Hg6SSe5 (space group P3m1), in the unit cell of Cd6SSe5 by PET-MAD-S 1.6 (machine-learned potential) -> G_H 12.62 GPa, Young's modulus (Voigt–Reuss–Hill average) 35.21 GPa, second-order elastic constant C11 73.57 GPa, second-order elastic constant C12 49.89 GPa, second-order elastic constant C13 42.77 GPa, second-order elastic constant C33 85.38 GPa
RbSrLaMoO6 (space group F-43m) by SCAN (remark: doubtful) -> harmonic average of the effective mass of holes over crystal directions 2.148 m_0
Y2ScNbO7 (space group Cm) by GGA-PBE -> minimum first-shell coordination distance d_min of O 1.826 Å, distance from oxygen to the furthest atom in its first coordination sphere 2.320 Å
Cs6OCl4 (space group R-3c), -1% biaxial strain in the (0001) plane by HSE -> calculated smallest direct gap 3.124 eV
ordered WS1.5Se0.5, atomically thin sheet, +4% uniaxial strain along the shortest lattice vector by DFT-LDA -> calculated band gap 1.4 eV
CdPbSeTe (space group P3m1) by PET-OMAD-S (machine-learned potential) -> average volume per atom 35 Å³ per atom
fluorite-type zirconium(II) hydride by PET-MAD-S 1.6 (machine-learned potential) (remark: doubtful: the cell is unstable against strain in DFT) -> bulk modulus B_0 95 GPa [expt.: ZrH2 (body-centred tetragonal, I4/mmm): bulk modulus 119 GPa (powder, synchrotron X-ray diffraction in diamond anvil cell)]
HfO2 (space group Pca21), +3% biaxial strain in the (001) plane, other dimensions held by GGA-PBE -> total energy per atom referenced to zero strain 25.47 meV/atom, mean in-plane stress (negative in compression) 9.563 GPa